Computed values

- VCsBr$_3$ (P6$_3$/mmc, hexagonal), +3% (0001) biaxial strain: PET-OMat-S+D3(BJ) (machine-learned potential) average volume per atom 33.1 Å3/atom; vs experimental value: unstrained VCsBr3 (P63/mmc): volume = 31.36 Å³/atom (diffraction)
- Zn$_2$HgCdS$_4$ (P3m1, trigonal), +1% (0001) biaxial strain: PET-MAD-S 1.6 (machine-learned potential) average volume per atom 22.8 Å3/atom
- Al$_4$As$_3$Sb (R3m, rhombohedral), +1.2% (10-10) biaxial strain: GGA-PBEsol average volume per atom 24.8 Å3/atom
- CsGaRe2O6 (P4/mmm), -3% biaxial strain in the (001) plane: GGA-PBEsol average volume per atom 12.7 Å3/atom
- Al$_6$Ni$_5$Co (P2/m, monoclinic): MACE-MPA-0 (machine-learned potential) average volume per atom 11.9 Å3/atom
- cubic VSrO$_3$ (Pm-3m, cubic), +1% (111) biaxial strain: GGA-PBEsol average volume per atom 11.2 Å3/atom; vs experimental value: unstrained VSrO3 (Pm-3m): volume = 11.32 Å³/atom (diffraction)
- Zn4ZrP2Bi2 (P4/mmm): MACE-MPA-0 (machine-learned potential) average volume per atom 23.3 Å3/atom
- WS2 (P21/c): AM05 average volume per atom 16.7 Å3/atom; vs experimental value: WS2 (R3m): volume = 17.74 Å³/atom (diffraction)